{"compound": "Ba2CdP2", "space_group": "Cmc2_1", "system": "neutral vacant Cd site, Cd-rich", "method": "r2SCAN meta-GGA", "defect formation energy [eV]": 2.25}
{"compound": "chalcopyrite CuAlTe2", "method": "r2SCANh", "theoretical band gap [eV]": 2.29, "experimental value": "band gap = 2.06 eV (chalcopyrite, 300 K)"}
{"compound": "Ti3N", "space_group": "R-3c", "system": "Bi in dilute solid solution", "method": "r2SCAN meta-GGA", "heat of solution of Bi [eV]": 2.57, "heat of solution of Bi at saturation [eV]": 3.32, "change of volume by one atom of Bi [Å³]": 7.3}
{"compound": "Al15RhW8O48", "space_group": "P312", "method": "HSE06 hybrid DFT", "theoretical band gap [eV]": 3.01}
{"compound": "LaMgPd", "space_group": "P-62m", "method": "GGA-PBEsol", "bulk modulus [GPa]": 67}
{"compound": "Ce2SeS", "space_group": "P4/mmm", "method": "r2SCAN+rVV10", "remark": "the magnetic order is undecided", "largest atomic moment [μB]": 1.04, "magnetisation [T]": 0.00, "size of the spin polarisation at Fermi level [%]": 0.00}
{"compound": "Sr3PdAs2", "space_group": "Pnma", "system": "Cl in an interstitial position", "method": "the study of a defect (r2SCAN+rVV10, against HSE06's band edges)", "defect's formation energy in mid-gap, under the growth that favours it [eV]": 1.87, "interstitial's formation energy in mid-gap, from its element [eV]": -2.46}
{"compound": "wurtzite-derived MgGeN2", "method": "DD-r2SCANH with spin-orbit coupling", "theoretical band gap [eV]": 4.91, "experimental value": "MgGeN2 (Pna21): band gap = 4.28 eV (film, optical transmittance)"}